According to MACE-MPA-0 (machine-learned potential), SnSiO4 [C2] has a mean atomic volume of 19.6 A^3/atom. At the DFT-PBEsol level, La2GaAl2As [Imm2] shows a mean atomic volume of 23.0 A^3/atom. According to PET-OMat-S+D3(BJ) (machine-learned potential), Cd5ZnS6 [P31m] has a mean atomic volume of 24.2 A^3/atom. At the vdW-DF-cx level, SnO (tin monoxide) [Pbcm] shows a mean atomic volume of 17.8 A^3/atom. Experiment gives SnO (P4/nmm) a volume of 17.48 Å³/atom (diffraction). At the PBE+D3 level, SnCdAsP [I212121] shows a mean atomic volume of 26.9 A^3/atom. According to DFT-PBEsol, Ti2CdMgO6 [R3] has a mean atomic volume of 10.8 A^3/atom. According to MACE-MPA-0 (machine-learned potential), NbAl5C6 [C2/m] has a mean atomic volume of 10.3 A^3/atom. According to DFT-PBE, PtPd2NiSi3Ge [Pm] has a mean atomic volume of 15.0 A^3/atom.